Simulation summary

formula & symmetry & functional & computed bandgap [eV] & expt. \\
\hline
Bi4La2ScY & P2/m & r²SCAN+rVV10 & 0.00 & - \\
AlB2Ti2 & P4/mbm & r²SCAN & 0.00 & - \\
Na2O4RbTa & I-42m & HSE06 & 5.57 & - \\
Na3Ti2VO6 & P-1 & r²SCAN+U & 1.05 & - \\
Mg2Sr5Zn & Pbam & r²SCAN & 0.00 & - \\
ordered VBr1.5Cl0.5 & C2/m & HSE06 & 4.03 & - \\
PaBr2Cl2 & Cmmm & HSE06 & 2.77 & - \\
scheelite-type O4VY & - & GW (G0W0@r²SCAN) & 4.80 & O4VY (I41/amd): optical gap 3.7 eV (powder, 295 K, inflection point of the photoluminescence excitation edge) \\
In2(N2H6)F8·2H2O & P-1 & HSE06 & 7.20 & - \\
CdCl6NaTl & P-31c & HSE06 & 3.59 & - \\
KFePO4 & P21/c & r²SCAN+U & 3.07 & - \\
F4MnTl2 & I4/mmm & r²SCAN+U & 2.56 & - \\
Cs2Cu2NbTe4 & C222 & HSE06 & 0.24 & - \\
Ga2Mg2SSe4 & P-3m1 & HSE06 & 1.63 & - \\
K2FeP2O7 & P-421m & HSE06 & 4.26 & - \\
monoclinic Ga2S3 & - & HSE06 & 3.08 & band gap 3.05 eV (monoclinic, single crystal, 300 K, thermoreflectance) \\